Computed values

Mg-Sc-Hf compound MgSc2Hf (space group P4/mmm) by vdW-DF3-opt2 → formation energy 0.0 eV/atom
Al2InAsP2 (space group P3m1) by HSE06 hybrid DFT → elastic stiffness coefficient c13 40.87 GPa, elastic stiffness coefficient c33 153.8 GPa, elastic stiffness coefficient c44 37.14 GPa, Voigt-Reuss-Hill Poisson ratio ν_VRH 0.269, hardness (Vickers, empirical estimate) 6.406 GPa, isotropic aggregate V_P 6.040 km s⁻¹
MgHg7SSe7 (space group P3m1), on the lattice of MgCd7SSe7 by r2SCAN meta-GGA → calculated VBM–CBM gap 0.0 eV
ordered Ga2Te1.5Se1.5 (space group P1), 2 GPa by r2SCAN meta-GGA → longest Ga bond length in the first coordination shell 2.649 Å, change in cell volume -5.817 %
sodium tantalum bismuth oxide Na2TaBiO6 (space group Fm-3m) by MACE-MPA-0 (machine-learned potential) → formation energy -2.0 eV/atom
barium telluride BaTe (space group Pm-3m) by vdW-DF3-opt2 → average volume per atom 37 Å^3/atom [experiment: BaTe (Fm-3m): volume 42.62 Å³/atom (diffraction)]
Mg-Mn-Pt compound MgMnPt2 (space group Pmmm), +2.25% uniaxial strain parallel to [110] by OFR2 → near-Fermi-level density of states (DOS, window half-width ≈ 0.4 eV) 0.327 states/eV per atom, maximum spin magnetic moment on a single atom 3.981 μB
scandium gold telluride ScAuTe3 (space group Cmc2_1) by r2SCAN+D3(BJ) (remark: without LO-TO splitting) → highest phonon wavenumber at q = 0 (without LO–TO splitting) 234 cm-1